Computed values

## Ti2Mo3Ge3 in Fmm2
r2SCAN+rVV10 results
volume: 15.1 Å³/atom

## TiCoIrBe in F-43m
r²SCAN results
volume: 12.0 Å³/atom

## TlSr(CO3)F in P-6m2
r²SCAN results
volume: 16.5 Å³/atom

## K4Cu12Se11 in I-42m
r2SCAN+rVV10 results
volume: 22.7 Å³/atom

## LaCuAsH in P3m1
r²SCAN results
volume: 16.6 Å³/atom

## ferroelectric CsH2PO4
r²SCAN results
volume: 14.7 Å³/atom
measured: volume 14.64 Å³/atom (diffraction)

## LiPd2CuH in P4/mmm
r²SCAN results
volume: 11.1 Å³/atom

## YbAuIn in P-62m
r²SCAN results
volume: 23.0 Å³/atom
measured: volume 23.02 Å³/atom (diffraction)

## ZrTi2 in P6/mmm
PBEsol results
volume: 18.6 Å³/atom

## BiSI in Pmmn
r2SCAN+D4 results
volume: 36.1 Å³/atom
measured: BiSI (Pnma): volume 29.62 Å³/atom (diffraction)

## LiRuSn4 in I4/mcm
r²SCAN results
volume: 20.7 Å³/atom
measured: volume 20.43 Å³/atom (diffraction)

## Ba3In2N4 in Pnna
r²SCAN results
volume: 20.6 Å³/atom

## Zn2(PO4)(OH) in Pnnm
r²SCAN results
volume: 11.1 Å³/atom
measured: Zn2(PO4)(OH) (P-1): volume 10.82 Å³/atom (diffraction)

## LaCoC2 in Amm2
r²SCAN results
volume: 13.6 Å³/atom

## RbTaOCl4 in P4
PBEsol results
volume: 26.5 Å³/atom

## La2Ni2I in P63/mmc
PBEsol results
volume: 24.9 Å³/atom